Calculated properties

| compound | symmetry | functional | volume [Å³/atom] | experimental value |
|---|---|---|---|---|
| Ca3B3H12As | P-43m, cubic | r²SCAN | 10.9 | - |
| orthorhombic GeS | Pnma | r²SCAN | 22.1 | volume 20.48 Å³/atom (diffraction) |
| Li2ZrF6 | P42/mnm | r²SCAN | 11.5 | Li2ZrF6 (P-31m): volume 11.12 Å³/atom (diffraction) |
| ReRhAs2Te2 | P2_12_12, orthorhombic | r2SCAN+rVV10 | 20.3 | - |
| rubidium gold tungsten oxide Rb7Au3W2O8 | Cm, monoclinic | r2SCAN+rVV10 | 28.2 | - |
| niobium germanide Nb3Ge2 | P4/mbm, tetragonal | r²SCAN | 16.7 | - |
| half-Heusler IrHfAs | F-43m, cubic | r²SCAN | 18.9 | - |
| palladium lead tin sulfide Pd3PbSnS2 | R-3m, rhombohedral | r²SCAN | 20.4 | - |